| crystal | space group | system | functional | result | measured |
|---|---|---|---|---|---|
| hexagonal Tl4V2O7 (thallium vanadium oxide) | No. 186 | - | r²SCAN+rVV10 | magnetic moment per atom 0.00 μB per atom | - |
| TiMnAs | Pnma | - | r2SCAN | magnetic moment per atom 0.69 μB per atom | - |
| Ba2CaF6 | P-3m1 | - | r2SCAN | static dielectric constant 12.6 | - |
| tetragonal intermetallic BaIn4Pb4 | No. 139 | - | r2SCAN | width of the hyperbolic energy window 0.00 eV; CIELAB chroma 2; perceptual lightness L* 87; CIELAB a* 2; yellowness (b*) -1; minimum principal-axis plasma energy ħω_p,min 4.41 eV | - |
| orthorhombic In2S3 (indium sulfide) | No. 70 | - | r²SCAN+rVV10 | average volume per atom 22.6 Å³ per atom | In2S3 (R-3c): volume 21.83 Å³/atom (diffraction) |
| orthorhombic intermetallic Ag2In3Pb | No. 42 | - | r2SCAN | calculated density 9.05 g/cm^3; energy above the convex hull of competing phases 43 meV atom⁻¹; energy of cohesion 2.63 eV atom⁻¹; D(E_F) 0.35 per eV per atom | - |
| ZrSBr | Pmmn | - | r²SCAN+rVV10 | average volume per atom 24.2 Å³ per atom | - |
| La2CeO5 | R-3m | no spin | r2SCAN | bulk modulus B_0 140 GPa | - |
| monoclinic TlGeBrF2 | No. 11 | - | r²SCAN+rVV10 | main component V_zz of the bromine EFG tensor 19.51 10²¹ V/m²; Br quadrupolar asymmetry parameter η_Q 0.01; ⁷⁹Br NQR frequency 72.8 MHz; C_Q(⁷⁹Br) 145.59 MHz | - |
| MgPt4Al4 | I4/mmm | wavelength: 633, thickness: 10 | PBE | CIELAB chroma 6; solar absorptivity of a planar surface 33 %; T_vis (10 nm film) 30 %; width of the hyperbolic energy window 0.16 eV | - |
| monoclinic MgBe2Cl6 (magnesium beryllium chloride) | No. 15 | - | r2SCAN | enthalpy of formation -1.77 eV atom⁻¹ | - |
| Pd4PtInSi | P4/mmm | - | r2SCAN | calculated density 11.53 g/cm^3; energy of cohesion 4.76 eV atom⁻¹; D(E_F) 0.282 per eV per atom | - |
| monoclinic La2O(IO3)(IO4) | No. 7 | - | r2SCAN | high-frequency dielectric constant 4.64 | - |
| Pt2CuIn | I4/mmm | - | r2SCAN | r2SCAN resistivity of a square wire of width 8 nm at 300 K 12.4 μΩ cm | - |
| chalcopyrite CuGaS2 | - | - | an optimally tuned hybrid (PBE-based, with a spin-orbit correction) | offset of the lowest direct gap above the band gap, calculated with the optimally tuned hybrid 0.00 eV | - |
| cubic Li6NBr3 | No. 225 | - | r²SCAN+D4 | magnetic moment per atom 0.00 μB per atom | - |